First-principles data

PBEsol predicts that TaNb3O8 (C2/m) has a density of states N(E) averaged over approximately E<sub>F</sub> ± 0.4 eV of 0.472 states/eV per atom.
HSE06 gives the (001) V<sub>3</sub>TiO<sub>8</sub> surface (Immm) (film thickness 9.8 Å) a theoretical band gap of 0.0 eV.
PET-MAD-S 1.6 (machine-learned potential) predicts that the (110) VB surface (Fm-3m) (film thickness 7.6 Å) has a surface energy of 4.0 J/m2.
LDA predicts that the (111) ZnAl<sub>3</sub> surface (Pm-3m) (film thickness 13.9 Å) (remark: doubtful) has a density of states N(E) averaged over approximately E<sub>F</sub> ± 0.2 eV of 0.346 states/eV per atom.
PBE+D3(BJ) predicts that an atomically thin sheet of ordered InTe<sub>0.5</sub>Se<sub>0.5</sub> (Cm) (2-layer stack) (remark: doubtful) has a valence band maximum below the vacuum level of 5.2 eV.
PBEsol gives Ni2AsSb (P-6m2) a cell length a of 3.762 Å, a c-axis length of 5.023 Å, a density ρ of 8.473 g/cc, an avg. NN distance r<sub>NN</sub> of 2.455 Å and a shortest nearest-neighbor distance of 2.400 Å.
PBEsol predicts that a C substitutional on Ge (site 1 of 4) in ordered Sn<sub>0.125</sub>Si<sub>0.375</sub>Ge<sub>0.5</sub> (P1) (1 in every 16 substituted) has a ΔE<sub>sub</sub> of 1.8 eV.
PBEsol predicts that MoHf<sub>2</sub>SiC<sub>4</sub> (P3m1) has a cell length a of 3.322 Å and a c-axis length of 11.25 Å.
PBE+D3(BJ) gives an atomically thin sheet of ordered Sb<sub>2</sub>Se<sub>1.5</sub>Te<sub>1.5</sub> (Cm) (1L) an energy of cleavage of 0.4 J/m2.
r²SCAN predicts that the (010) surface of Ti3Cu2Al (Pmmn) (12.5 Å film) has a density of states N(E) averaged over approximately E<sub>F</sub> ± 0.2 eV of 0.716 states/eV per atom.
PBE gives MoSi<sub>2</sub>C<sub>3</sub> (Imm2) a density of states N(E) averaged over approximately E<sub>F</sub> ± 0.2 eV of 0.449 states/eV per atom.
PBEsol predicts that B2 YMg (Pm-3m) has a formation enthalpy of -0.1 eV per atom. Measurements on it find a formation enthalpy of -25.3 kJ/mol (by calorimetry).